* Ag3CuIn8 in C222: PET-MAD-S 1.6 (machine-learned potential) energy of formation -0.02 eV/atom
* Pb2Ge5Si5 in P3m1, -0.8% equibiaxial strain in (0001): r2SCAN calculated band gap 0.00 eV
* BiSbSe2I2 in P21/m: PBE+D3 volume 33.8 Å³/atom
* pyrite-type CdS2: PET-OMAD-S (machine-learned potential) volume 20.7 Å³/atom
* L12 Ni3Si: PBEsol mean Fermi velocity 1.661 10⁵ m/s
* Au2AlSn in P-6m2, -0.75% uniaxial strain along [0001]: PBEsol lattice constant a 4.109 Å, lattice constant c 5.530 Å, density 11.08 g/cm³, mean distance to the nearest neighbour 2.702 Å, shortest distance from Sn to its first shell of neighbours 2.774 Å, longest distance from Sn to its first shell of neighbours 2.774 Å
* Li3AlH6 in R-3, +3% uniaxial strain along [0001]: MS2 hole mass (harmonic mean over directions) 1.054 m_e
* V4C3Si in P6_3/mmc, lattice fixed to that of Nb4C3Si: r2SCAN density of states within about 0.4 eV of the Fermi level 0.869 states/eV per atom
* 1T-PtTe2: LDA volume 23.8 Å³/atom; vs experiment: volume 24.43 Å³/atom (diffraction)
* CdZn2S3 in P3m1, -2.4% uniaxial strain along [1-100]: HSE06@PBE calculated band gap 2.36 eV
* CsMoIn2F6 in Fm-3m: PBE volume 22.6 Å³/atom
* ThGa in R-3m: PET-OMat-S (machine-learned potential) (remark: doubtful: it relaxed to a cell whose proportions differ from the given one's by over 8%) energy of formation -0.28 eV/atom